| compound | space group | case | method | remark | result | lab value |
|---|---|---|---|---|---|---|
| TiMoCo2Ge2 | P-42c | - | r2SCAN+rVV10 | - | calculated density 7.83 g cm⁻³; decomposition energy (negative if stable) -29 meV/atom; atomization energy per atom 5.28 eV/atom | - |
| Cr3BC | Pnma | - | DFT (r2SCAN) | - | compression modulus 195 GPa | - |
| YInW₂N₆ | I4₁/a, tetragonal | - | DFT (r2SCAN) | - | heat of formation -0.66 eV/atom | - |
| Au₂InSn₂Si₃ | P3m1, trigonal | - | DFT (r2SCAN) | - | heat of formation -0.03 eV/atom | - |
| BeAl₂SiP₄ | I4̄, tetragonal | - | DFT (r2SCAN) | - | net magnetic moment μ 0.00 μB per atom | - |
| CoBe₃ | Pm3̄m, cubic | - | DFT-PBEsol | - | compression modulus 169 GPa | - |
| Ta2S5 | P21/m | - | r2SCAN+rVV10 | - | heat of formation -1.05 eV/atom | - |
| Ba₂LaNb₅O₁₅ | P4/mbm, tetragonal | (100) surface plane | DFT (r2SCAN) | - | E_surf 1.01 J m-2 | - |
| LuFe₂CrO₆ | P1, triclinic | - | r2SCAN+U | - | theoretical lowest direct bandgap 0.60 eV | - |
| LiBa2Sr2AlMo2O12 | I41/amd | - | HSEsol | - | calculated density 6.02 g cm⁻³; decomposition energy (negative if stable) 6 meV/atom | - |
| Ag₃Sn₅Bi₂ | P4/mmm, tetragonal | - | r2SCAN+rVV10 | - | volume per atom 25.5 A^3/atom | - |
| NiTiSiO₅ | Cc, monoclinic | - | r2SCAN+U | - | heat of formation -2.65 eV/atom | - |
| BiSi₂O₄ | C2, monoclinic | - | r2SCAN+rVV10 | - | heat of formation -2.57 eV/atom | - |
| PbTiO₃ (PTO) | R3̄, rhombohedral | - | r2SCAN+rVV10 | - | volume per atom 17.2 A^3/atom | PbTiO3 (P4mm): volume = 12.66 Å³/atom (90 K, diffraction) |
| La₄SbO₄I | C2/m, monoclinic | - | DFT (r2SCAN) | - | heat of formation -3.12 eV/atom | - |
| CdInSnMoO6 | R3 | - | r2SCAN+U | - | heat of formation -1.80 eV/atom | - |
| ZnAlGeN₃ | R3̄m, rhombohedral | - | DFT (r2SCAN) | - | net magnetic moment μ 0.00 μB per atom | - |
| BaCo₂SnN₂ | P1, triclinic | - | DFT (r2SCAN) | the magnetic order is undecided | max. atomic moment 1.67 μ_B; saturation magnetisation μ_0M_s 0.00 T; absolute spin polarisation at the Fermi level 0.00 %; lowest energy among non-FM spin configurations, referenced to FM 0.0 meV per magnetic atom | - |
| Nb2Se5 | P21/m | - | r2SCAN+rVV10 | - | heat of formation -0.88 eV/atom | - |
| ordered AlAs₀.₈P₀.₂ | I4̄m2, tetragonal | - | r2SCAN+rVV10 | - | heat of formation -0.63 eV/atom | - |
| YPO4 | Cmcm | - | DFT (r2SCAN) | - | volume per atom 13.4 A^3/atom | YPO4 (I41/amd): volume = 11.90 Å³/atom (diffraction) |
| ordered BaGe₀.₅Si₀.₅P₂ | C2, monoclinic | - | DFT (r2SCAN) | - | volume per atom 26.3 A^3/atom | - |
| CeMnFeB₆ | Pbam, orthorhombic | - | DFT (r2SCAN) | - | G-modulus 162.3 GPa; Young's modulus 377 GPa | - |
| ordered HfNbMn₃Ga₀.₅Al₀.₅ | R3m, rhombohedral | - | r2SCAN+DMFT at 600 K with a fixed double counting, paramagnetic | - | DMFT bandgap Eg in the PM phase 0.0 eV; highest DMFT-calculated instantaneous local moment along the quantization axis 2.28 μ_B; largest long-time local moment (z component, paramagnetic DMFT) 1.04 μ_B | - |